DFT results

YTa2Ru3 (P4/mmm) by r2SCAN => atomic volume 17 Å3/atom
HfTaSe (P4/nmm) by optB86b-vdW => atomic volume 20 Å3/atom
Zr5Sn3 (P63/mcm) by r²SCAN+rVV10 => atomic volume 23 Å3/atom
TaFeSi (Pnma) by r2SCAN => atomic volume 14 Å3/atom
Ti2ZnN (Cmcm) by r2SCAN => atomic volume 13 Å3/atom
Li2CeAs2 (P-3m1) by r2SCAN => atomic volume 22 Å3/atom
Sn2Te3 (P-3m1) by optB86b-vdW => atomic volume 32 Å3/atom
Li3RhH4 (Cmcm) by r2SCAN => atomic volume 9 Å3/atom
ThBiSb (P4/nmm) by vdW-DF-cx => atomic volume 30 Å3/atom
AgPtF6 (P-1) by r2SCAN => atomic volume 14 Å3/atom
YMg2 Laves phase by r2SCAN => atomic volume 26 Å3/atom [experimental value: volume = 25.65 Å³/atom (diffraction)]
Er5As4Se (Immm) by r2SCAN => atomic volume 24 Å3/atom
Nb6Mo5Ru (Immm) by r2SCAN => atomic volume 17 Å3/atom
Mg4PdCu (I422) by r2SCAN => atomic volume 18 Å3/atom
Bi2Te2S (R-3m) by HSE06+D3 => atomic volume 30 Å3/atom [experimental value: volume = 32.48 Å³/atom (diffraction)]
BaCaSn (Pnma) by optB86b-vdW => atomic volume 37 Å3/atom
SrCaTi2Ge2O10 (P21) by r2SCAN => atomic volume 12 Å3/atom
Li4V3OF11 (P1) by r²SCAN+U => atomic volume 11 Å3/atom
tetragonal Nb5Ge3 by r2SCAN => atomic volume 17 Å3/atom
Ti8N2H (C2/m) by r2SCAN => atomic volume 13 Å3/atom
BaBS3 (Pnnm) by r²SCAN+rVV10 => atomic volume 28 Å3/atom
DyVO4 (I41/a) by r2SCAN => atomic volume 12 Å3/atom [experimental value: DyVO4 (I41/amd): volume = 13.42 Å³/atom (diffraction)]
TlSe-type In0.5Ga0.5Se by r²SCAN+rVV10 => atomic volume 25 Å3/atom
Ti4Rh3 (I4/mmm) by r²SCAN-L => atomic volume 15 Å3/atom
Sc3MgRu4 (Im-3m) by r2SCAN => atomic volume 16 Å3/atom
SrV4O9 (P4/n) by r2SCAN => atomic volume 13 Å3/atom [experimental value: volume = 13.19 Å³/atom (diffraction)]
TiO2 (Imma) by r2SCAN => atomic volume 10 Å3/atom [experimental value: TiO2 (P42/mnm): volume = 10.39 Å³/atom (300 K, diffraction)]
V5Ga2C3 (R-3m) by r2SCAN => atomic volume 11 Å3/atom
ordered Hg0.5Cd0.5O (C2/m) by r2SCAN => atomic volume 16 Å3/atom [experimental value: volume = 15.04 Å³/atom (diffraction)]
cubic SrTiO3 by r²SCAN+rVV10 => atomic volume 12 Å3/atom [experimental value: volume = 11.91 Å³/atom (diffraction)]
ZrGeSb (P4/nmm) by r2SCAN => atomic volume 21 Å3/atom
Sc2In2N (R-3m) by r2SCAN => atomic volume 19 Å3/atom